## AlInSe3 (Cmc2_1, no. 36)
r²SCAN+D3(BJ) results
volume: 25.6 Å³/atom

## MgScGa (Pnma)
PET-OMat-S (machine-learned potential) results
volume: 20.3 Å³/atom

## PbSnMnZr6 (P-6, no. 174)
optPBE-vdW results
volume: 22.0 Å³/atom

## Mg6Si2N (Fm-3m)
PET-OMat-S (machine-learned potential) results
volume: 17.1 Å³/atom

## Fe5Co6In (C2/m)
DFT (PBEsol) results
volume: 11.6 Å³/atom

## Li2KSb (Pmmn, no. 59)
hybrid DFT (HSE06) results
volume: 27.5 Å³/atom

## AgCuB2C8N8 (F-43m, no. 216)
DFT (PBEsol) results
volume: 16.9 Å³/atom

## InNiCu2 (Cmcm, no. 63)
DFT (PBEsol) results
volume: 13.2 Å³/atom

## AgNCO (P2_1/m, no. 11)
rev-vdW-DF2 results
remark: doubtful
volume: 15.4 Å³/atom
experiment: volume = 14.89 Å³/atom (diffraction)

## LaY2B6 (R-3m)
PET-OMat-S (machine-learned potential) results
volume: 12.8 Å³/atom

## Co2CaN2 (I4/mcm, no. 140)
PET-OMat-S (machine-learned potential) results
volume: 14.3 Å³/atom

## Zr2LaKO6 (C2/m, no. 12)
DFT (PBEsol) results
volume: 18.7 Å³/atom

## GaCs3As2 (C2/c, no. 15)
DFT (PBEsol) results
volume: 43.5 Å³/atom
experiment: GaCs3As2 (P21/c): volume = 40.30 Å³/atom (diffraction)

## ordered Zr1.25Ti0.75O (Cm, no. 8)
SevenNet-l3i5 (machine-learned potential) results
volume: 14.4 Å³/atom

## Co5WTa6 (Immm, no. 71)
MACE-MPA-0 (machine-learned potential) results
remark: not the ground state
volume: 14.8 Å³/atom

## Ti2MoC2N (Imm2)
DFT (PBEsol) results
volume: 9.8 Å³/atom

## ordered CaAs0.25P1.75 (Cm, no. 8)
DFT (r2SCAN) results
volume: 20.6 Å³/atom

## CaLaPd2As2 (P-3m1)
PET-OMat-S (machine-learned potential) results
volume: 22.3 Å³/atom

## ilmenite-type ZnSiO3 (R-3, no. 148)
DFT (PBEsol) results
volume: 9.0 Å³/atom
experiment: ZnSiO3 (C2/c): volume = 11.05 Å³/atom (diffraction)

## InCu2Ca (Pmma, no. 51)
DFT (PBEsol) results
volume: 18.6 Å³/atom

## GaAlSrS4 (I222, no. 23)
DFT (r2SCAN) results
volume: 23.7 Å³/atom

## Al2InBAs4 (R3m, no. 160)
DFT (r2SCAN) results
volume: 22.0 Å³/atom

## Sn2NiSr (P2_1/m, no. 11)
DFT (r2SCAN) results
volume: 24.4 Å³/atom

## RhIr3Ta12 (Fm-3, no. 202)
DFT (PBEsol) results
volume: 16.7 Å³/atom

## InTi5 (Amm2, no. 38)
SevenNet-l3i5 (machine-learned potential) results
volume: 18.1 Å³/atom

## Al2La3Mg (P-3m1, no. 164)
DFT (PBEsol) results
volume: 27.3 Å³/atom

## Ga5N3S3 (Pmm2, no. 25)
DFT (r2SCAN) results
volume: 15.1 Å³/atom

## KN3 (R-3m, no. 166)
optB88-vdW results
volume: 20.2 Å³/atom
experiment: KN3 (I4/mcm): volume = 16.62 Å³/atom (diffraction)

## Ni2La3N3SbP (Cmcm, no. 63)
hybrid DFT (HSE06) results
volume: 16.9 Å³/atom

## ordered PbSnSe0.5Te1.5 (C2/m, no. 12)
PET-MAD-S 1.6 (machine-learned potential) results
volume: 32.5 Å³/atom

## RhIrSrO6 (P312, no. 149)
MACE-MPA-0 (machine-learned potential) results
volume: 14.5 Å³/atom

## Si2Se (Cmcm)
DFT (LDA) results
volume: 21.8 Å³/atom